Simulation summary

1. 2H-tungsten diselenide: GW (G₀W₀@PBE) theoretical energy gap 1.23 eV [experiment: band gap = 1.2 eV (2H, bulk, indirect)]
2. rhombohedral magnesium silicon nitride in R3m, #160, +3% (0001) biaxial strain: AM05 theoretical energy gap 1.16 eV [experiment: unstrained MgSiN2 (wurtzite-type superstructure, orthorhombic, Pna21): band gap = 5.6 eV (powder, X-ray absorption and emission spectroscopy)]